Simulation summary

With vdW-DF2, we obtain for the (100) surface of monoclinic Ca2Cu2Ga (C2/c) (film thickness 13.7 Å) a vacuum work function of 2.94 eV. Calculations on a neutral vacant gallium site (Vac_Ga) (site 2 of 2) in tetragonal ordered Ga0.75Al0.25N (I-42m) (32-atom supercell, referenced to the pure elements) with PBEsol+D3(BJ) (remark: doubtful: it includes the strain energy of another functional's geometry) yield a formation energy of 7.78 eV. Calculations on the (100) surface of orthorhombic ScTaCo2Bi2 (Pmn21) (film thickness 8.6 Å) with HISS+SOC yield a computed E_gap of 0.67 eV. Calculations on Sb substituting for Ca (site 2 of 2) in two-layer pseudowollastonite (CaSiO3) (C2/c) (1 in 6) with PBEsol yield a computed largest E_g near the Fermi energy of 2.488 eV and a computed ε(lowest unoccupied) − ε(highest occupied) of 0.605 eV. Calculations on ruthenium substituting for aluminum (Ru_Al) in delafossite CuAlO2 (R-3m) (1/7 substitution) with r2SCAN yield a total magnetization of the cell of 1 μ_B and a largest single-site spin moment (m_max) of 0.694 μ_B. With r2SCAN, we obtain for Hf substituting for W in WMn4Ru (F-43m) (1 in 4) (remark: doubtful: the average over energy may be far from the value at the Fermi level itself, and can even change the other way) a D(E) averaged from about 0.4 eV below to about 0.4 eV above E_F of 1.064 states/eV per atom. With r2SCAN, we obtain for the (010) surface of monoclinic RuBiAs (P21/c) (film thickness 9.7 Å) a vacuum work function of 4.46 eV. With PBEsol, we obtain for a neutral vacant hafnium site (Vac_Hf) (site 1 of 3) in monoclinic Hf3Ti2NbO10 (Cm) (48-atom supercell, referenced to the pure elements) a formation energy of 1.98 eV. Calculations on Ba3In2O6 (I4/mmm) with r2SCAN yield a lattice parameter along the a axis of 4.207 angstrom, a lattice parameter c of 21.65 angstrom, a crystallographic density D_x of 6.392 g/cm^3, an avg. NN distance r_NN of 2.255 angstrom and an average distance d_avg from In to the 5 nearest atoms of 2.130 angstrom. In experiments on it, a = 4.187, c = 21.704 Å (diffraction). With LDA, we obtain for tetragonal BaCuGa3 (I4mm) (remark: doubtful: it includes the strain energy of another functional's geometry) a formation enthalpy of -0.37 eV per atom. Calculations on the (110) surface of tetragonal VMo4Ir5 (P4/mmm) (film thickness 3.9 Å) with r2SCAN yield a D(E) averaged from about 0.2 eV below to about 0.2 eV above E_F of 0.999 states/eV per atom. With HSE06, we obtain for Hf4Ta4Mn3Ru5 (P-43m) a D(E) averaged from about 0.4 eV below to about 0.4 eV above E_F of 0.200 states/eV per atom. With HSE06, we obtain for a neutral vacant vanadium site (Va_V) in tetragonal TiV2MoO10 (P4) (28-atom supercell) (remark: doubtful: differences from other cells or methods may come from unequal k-meshes, smearings or other settings) a largest single-site spin moment (m_max) of 0.423 μ_B. Calculations on potassium substituting for cesium (K_Cs) in monoclinic CsTlIn2I4 (P2/m) (1/4 substitution) with PBEsol yield a ΔE_sub of 0.03 eV. Calculations on tetragonal TiCu2Al (P4mm) with r²SCAN+SOC yield a D(E) averaged from about 0.4 eV below to about 0.4 eV above E_F of 0.426 states/eV per atom. With HSE06, we obtain for the (110) surface of tetragonal NbAu4 (I4/m) (film thickness 13.5 Å) a D(E) averaged from about 0.2 eV below to about 0.2 eV above E_F of 0.378 states/eV per atom.